Simulation summary

r2SCAN meta-GGA gives Sn₂Si₂CGe₃ in Amm2, #38 (P = 8 GPa) an atomic volume of 19.7 Å³/atom.

PET-OMAD-S (machine-learned potential) gives Ge₅C in P3m1, #156 an atomic volume of 18.9 Å³/atom.

Experiment gives Ba3SrTa2O9 (P63/mmc) a volume of 16.34 Å³/atom (diffraction). r2SCAN meta-GGA gives Ba₃SrTa₂O₉ in P3̄m1, #164 an atomic volume of 15.5 Å³/atom.

DFT (PBEsol) gives MgZn₅O₆ in P3̄m1, #164 (uniaxial strain ∥ [0001]: +1%) an atomic volume of 9.7 Å³/atom.

r2SCAN meta-GGA predicts that chalcopyrite-type zinc silicon phosphide (uniaxial strain ∥ [110]: -2%) has an atomic volume of 18.7 Å³/atom.

SevenNet-0 (machine-learned potential) predicts that Ca₂AuCuP₂ in P6̄m2, #187 ((101̄0) biaxial strain, ε = +0.5%) has an atomic volume of 20.0 Å³/atom.

DFT-LDA gives ordered AlP₀.₂₅As₀.₇₅ in Pmm2, #25 an atomic volume of 21.8 Å³/atom.

r2SCAN meta-GGA predicts that TlTeS in P1, #1 ((001) biaxial strain, ε = +2.25%) has an atomic volume of 32.6 Å³/atom.